Q: What does PET-OMAD-S (machine-learned potential) give for Ta<sub>6</sub>SnSb [F4<sub>1</sub>32] (superlattice with 2/2 periodicity)?
A: The Voigt–Reuss–Hill shear modulus is 77.62 GPa and the Young's modulus (Voigt–Reuss–Hill average) is 204.1 GPa.

Task: estimate the PBEsol result for Sr<sub>2</sub>HfTaO<sub>6</sub> [P4/mmm] (superlattice with 2/2 periodicity).
Answer: mass density 7.832 g/cm^3, average nearest-neighbor distance 2.190 Å, lattice parameter along the a axis 4.058 Å, c lattice constant 16.24 Å, average nearest-neighbor distance around Ta (CN = 6) 2.021 Å and average nearest-neighbor distance around Hf (CN = 6) 2.038 Å

Q: What does PBE give for MnFeCo<sub>2</sub>Pt<sub>2</sub>Ni<sub>2</sub> [P4/mmm] (superlattice with 2/2 periodicity)?
A: The near-Fermi-level density of states (DOS, window half-width ≈ 0.4 eV) is 0.952 states/eV per atom, the spin polarization P close to the Fermi level is -22.15 % and the largest on-site spin moment is 3.232 Bohr magnetons.

Q: What does PW91 give for RhPt [P4/mmm] (superlattice with 3/3 periodicity)?
A: The atomic volume is 14.9 Å3/atom.

Task: estimate the PET-OMat-S (machine-learned potential) result for ordered Al<sub>0.5</sub>Ga<sub>0.5</sub>P [P3m1] (superlattice with 4/4 periodicity).
Answer: atomic volume 20.9 Å3/atom

Task: estimate the revPBE result for WO3 [Pm-3m].
Answer: atomic volume 14.1 Å3/atom
Measurements on WO3 (P21/c) find a volume of 13.24 Å³/atom (diffraction).

Task: estimate the PBE result for GeSi<sub>2</sub>C<sub>3</sub> [P6<sub>3</sub>mc].
Answer: atomic volume 11.1 Å3/atom

Task: estimate the LDA result for ordered Zr<sub>0.5</sub>Ti<sub>0.5</sub>N [P-3m1] (superlattice with 4/4 periodicity).
Answer: computed energy gap 0.00 eV